Calculated properties

Experiment gives InNbO4 (P2/c) a volume of 11.96 Å³/atom (diffraction). Within DFT-PBEsol, indium niobate (space group P2/c, No. 13) is found to have a V/N of 12.1 Å³ per atom.

BaSr2MgTe4 (space group P2/m, No. 10) was studied in DFT-PBEsol, where its V/N equals 35.3 Å³ per atom.

Experiment gives unstrained Zr5Te4 (I4/m) a volume of 24.74 Å³/atom (293 K, diffraction). Zr5Te4 (space group I4/m, No. 87) (-0.8% biaxial strain in the (001) plane) was studied in DFT-PBEsol, where its V/N equals 24.1 Å³ per atom.

In the lab, unstrained ZrTe (P-6m2) shows a volume of 23.68 Å³/atom (diffraction). ZrTe (space group P-6m2) (+1.5% uniaxial strain along [1-100]) was studied in DFT-PBEsol, where its V/N equals 23.6 Å³ per atom.

Experimentally, unstrained Ti2N (P42/mnm) has a volume of 12.37 Å³/atom (diffraction). Within DFT (r2SCAN), ε-Ti2N (space group P42/mnm) (-4.5% uniaxial strain along [001]) is found to have a V/N of 11.9 Å³ per atom.

Ga2Al2Se3S (space group P3m1, No. 156) (at 4 GPa) was studied in rev-vdW-DF2, where its V/N equals 22.0 Å³ per atom.

Within DFT-PBEsol, TiPd2In (space group P4/mmm) is found to have a V/N of 16.4 Å³ per atom.

NbTiS2Se2 (space group R3m, No. 160) (at 3 GPa) was studied in rev-vdW-DF2, where its V/N equals 19.2 Å³ per atom.

Experiment gives TiAu (Pm-3m) at ambient pressure a volume of 17.23 Å³/atom (diffraction). Within MS0, B2 TiAu (at 7.5 GPa) is found to have a V/N of 16.3 Å³ per atom.

Within EAM (force field), Co3Al2 (space group R-3m, No. 166) is found to have a V/N of 14.0 Å³ per atom.

Within PET-OMAD-S (machine-learned potential), In7P3AsSb3 (space group Imm2, No. 44) is found to have a V/N of 23.6 Å³ per atom.

Ta8Cd (space group I4/mmm, No. 139) was studied in DFT-PBEsol, where its V/N equals 17.9 Å³ per atom.

Within PET-MAD-S 1.6 (machine-learned potential), iridium pernitride (space group P21/c, No. 14) (-0.75% biaxial strain in the (100) plane) is found to have a V/N of 9.1 Å³ per atom.

Nb5Mo3 (space group P4/mmm, No. 123) (at 10 GPa) was studied in DFT (r2SCAN), where its V/N equals 16.3 Å³ per atom.

Within DFT-PBEsol, BaV4O6 (space group P4/mmm, No. 123) is found to have a V/N of 10.7 Å³ per atom.

Within MACE-MPA-0 (machine-learned potential), SnGe3S2TeSe (space group Cm, No. 8) is found to have a V/N of 24.8 Å³ per atom.

Pd9NiAg2 (space group P4/mmm) was studied in EAM (force field), where its V/N equals 14.8 Å³ per atom.

Ru2Co3Si10 (space group R-3m) was studied in MACE-MPA-0 (machine-learned potential), where its V/N equals 13.8 Å³ per atom.

Mo2InGaO8 (space group Imm2, No. 44) (at 7.5 GPa) was studied in PET-OMat-S (machine-learned potential), where its V/N equals 11.3 Å³ per atom.

Ta3Nb2Rh (space group P4/mmm, No. 123) (+1.5% biaxial strain in the (001) plane) was studied in DFT (r2SCAN), where its V/N equals 17.5 Å³ per atom.

CdZnS2 (space group P3m1, No. 156) was studied in Stillinger-Weber (force field), where its V/N equals 22.1 Å³ per atom.

neon (space group P63/mmc, No. 194) (at 8 GPa) was studied in DFT (LDA), where its V/N equals 10.4 Å³ per atom.

Within DFT-PBEsol, Ba2InP2 (space group Cmc21, No. 36) is found to have a V/N of 30.7 Å³ per atom.

Within SevenNet-l3i5 (machine-learned potential), MgGeZn4O6 (space group P3, No. 143) is found to have a V/N of 13.2 Å³ per atom.